## clausthalite (lead(II) selenide)
PET-MAD-S 1.6 (machine-learned potential) results
formation energy per atom: -0.69 eV per atom
experimental value: formation enthalpy -102.9 kJ/mol (298 K)

## Na2AgMnF6 (space group #225)
DFT-PBEsol results
near-Fermi-level density of states (DOS, window half-width ≈ 0.2 eV): 0.183 states/eV per atom
DOS spin polarization near E_F: 100 %
highest spin moment of any atom: 3.766 μB

## NbWO4 (space group #65), under biaxial strain of +3.6% in the (001) plane
DFT-r2SCAN results
computed band-gap energy: 0.00 eV

## ordered Cs0.5Rb0.5H (space group #123)
DFT-PBE results
orientationally averaged effective hole mass (harmonic average): 0.770 mₑ
Hill shear modulus: 7.48 GPa
aggregate Young's modulus Y (VRH): 17.99 GPa
C11: 19.69 GPa
C12: 6.40 GPa

## HfMoN2 (space group P-3m1), -3% biaxial strain in the (10-10) plane
PW91 results
remark: doubtful
average Fermi velocity: 3.353 10⁵ m/s

## indium(III) antimonide, under biaxial strain of +1% in the (001) plane
DFT-PBE results
remark: without LO-TO splitting
ω_max(Γ): 164 cm^-1
experimental value: unstrained InSb (zincblende, F-43m): highest zone-centre phonon 179.6 cm⁻¹ (300 K, polarized micro-Raman)

## MnFe2Pd4Ni5 (space group #25), +2% (001) biaxial strain, out-of-plane dimension fixed
DFT-PBE results
computed band-gap energy: 0.00 eV

## VIrS4 (space group #14), pressure: 5 GPa
DFT-PBEsol results
net magnetic moment μ: 0.26 μB/atom

## GaBNP (space group #187)
DFT (LDA) results
V/N: 15.3 Å³/atom

## Ca2MnB2O6 (space group #14)
DFT-r2SCAN results
highest spin moment of any atom: 4.540 μB

## GeWO5 (space group #26)
PET-OMat-S (machine-learned potential) results
lowest Γ-point phonon frequency excluding acoustic modes (imaginary reported as negative): 39.80 cm^-1

## ScNbP2 (space group #26)
DFT-r2SCAN results
near-Fermi-level density of states (DOS, window half-width ≈ 0.4 eV): 0.513 states/eV per atom

## Al2NP (space group P3m1), +1% biaxial strain in the (0001) plane, other dimensions held
SevenNet-l3i5 (machine-learned potential) results
lowest Γ-point phonon frequency excluding acoustic modes (imaginary reported as negative): 143.6 cm^-1

## K3CoNiO4 (space group #63)
PBE+U results
V/N: 16.8 Å³/atom

## Pt3NiGe2Si2 (space group #6), +2.4% axial strain in the [001] direction
DFT-PBEsol results
longest Si bond length in the first coordination shell: 2.830 Å
avg. transverse strain ε_T: -0.781 %

## YGaN2 (space group #156)
SCAN results
remark: doubtful: it includes the strain energy of another functional's geometry
formation energy per atom: -0.97 eV per atom

## NbTi3Si3Ge (space group #6), +1.5% [010]/[001] shear strain
DFT-PBEsol results
mean nearest-neighbour (NN) spacing: 2.558 Å
shortest Nb–neighbor distance in the first coordination shell: 2.565 Å
longest Nb bond length in the first coordination shell: 2.968 Å

## V4CrN5 (space group I4/m)
SevenNet-l3i5 (machine-learned potential) results
remark: without LO-TO splitting
ω_max(Γ): 687 cm^-1

## AgCrSe2 (space group R3m), -0.5% biaxial strain in the (0001) plane
PBE0 results
net magnetic moment μ: 0.75 μB/atom
experimental value: unstrained AgCrSe2 (hexagonal delafossite-type, polar R3m): saturation moment per atom 0.7 μB (single crystal, in a saturating field, pulsed-field magnetization)

## L1₁-ordered PtCu
revPBE results
remark: doubtful: it includes the strain energy of another functional's geometry
total-energy difference E − E_P3m1: -57.95 meV/atom

## BaSrZr2O6 (space group #25), under biaxial strain of -1.5% in the (001) plane
LAK results
computed minimum direct energy gap: 4.428 eV

## PbSi5C6 (space group P3m1)
DFT (LDA) results
conduction-band effective mass: 0.43 mₑ

## WS2, sheet, +4% biaxial strain in its plane
DFT-HSE06 results
electron affinity (EA): 4.56 eV

## LiAu3 (space group #139), under biaxial strain of +1.5% in the (001) plane
WC results
V/N: 16.3 Å³/atom
experimental value: unstrained LiAu3 (Pm-3m): volume 15.68 Å³/atom (diffraction)